LDA predicts that tetragonal Ti2Rh4Ni2B (titanium rhodium nickel boride) (I4/mmm) has a computed energy gap of 0.00 eV. SOGGA predicts that monoclinic Co3Ni8 intermetallic (C2/m) (remark: doubtful: it includes the strain energy of another functional's geometry) has a formation energy of 0.00 eV/atom. HSE06 predicts that orthorhombic BaCr2O5 (barium chromium oxide) (Pmmn) has a d_max from O to its first coordination shell of 2.004 Å. r2SCAN gives tetragonal Zr2NbSi2 (zirconium niobium silicide) (P4/mbm) a cell volume per atom of 17.7 Å³/atom. PBEsol gives rhombohedral Pb2CoTeO6 (R-3) (+3.6% strain along [0001], no Poisson relaxation) a largest on-site spin moment of 2.547 Bohr magnetons, a total energy per atom referenced to zero strain of 10.24 meV per atom and a stress along the uniaxial loading direction (positive for tension) of 7.259 GPa. Experimentally, Pb2CoTeO6 (P21/c) has an ordered moment of 2.43 μB (for Co, at 5 K, by neutron diffraction, on a powder). optPBE-vdW gives tetragonal Ca2Zn5Al2 intermetallic (P4/mmm) (with the lattice vectors of Ca2Ag5Al2) (remark: doubtful) an electronic density of states near the Fermi level (within about 0.2 eV) of 0.436 states/eV per atom. MACE-MPA-0+D3(BJ) (machine-learned potential) predicts that triclinic C9H4Cl3IO (P-1) (under 1.5 GPa) has a cell volume per atom of 14.4 Å³/atom. In the lab, C9H4Cl3IO (P-1) at ambient pressure shows a volume of 15.76 Å³/atom (296 K, diffraction). PBEsol gives Ti2SiGe (Pmc21) a lattice parameter a of 3.676 Å, a length of lattice vector b of 5.024 Å, a unit-cell edge length c of 6.535 Å, a density of 5.405 g/cm3 and a mean NN distance of 2.512 Å. r2SCAN0 gives trigonal Ga5InP4Sb2 (P3m1) a cell volume per atom of 23.5 Å³/atom. SCAN+rVV10 gives monoclinic C10H8As3O6Ta (C2) a computed energy gap of 1.85 eV. rVV10 predicts that monoclinic ordered Ta0.5Nb0.5I3Br (C2) (ε_[010] = +0.75%, uniaxial) has a total energy per atom referenced to zero strain of 0.371 meV per atom and a stress along the uniaxial loading direction (positive for tension) of 0.455 GPa. PET-OMAD-S (machine-learned potential) gives trigonal VWSi2C4 (P3m1) an elastic modulus C44 of 44.05 GPa, a Poisson's ratio (Hill) of 0.345, a longitudinal wave speed cL in a polycrystal of 7.119 km/s, a polycrystalline shear wave velocity of 3.466 km/s and an elastic Debye temperature θD of 519.2 K. PET-OMat-S (machine-learned potential) gives trigonal ordered Al0.25Ga0.75As0.25Sb0.75 (P3m1) an elastic Debye temperature θD of 260.2 K. r2SCAN+D3(BJ) predicts that C8H6O2 (P21/c) has a cell volume per atom of 9.9 Å³/atom. DD-RSH-CAM gives triclinic Cu3AgNb4O12 (copper silver niobium oxide) (P1) (under 7.5 GPa) a computed energy gap of 2.40 eV. HSE12 predicts that Sr2Pd2Ag (C2/c) has a computed energy gap of 0.00 eV.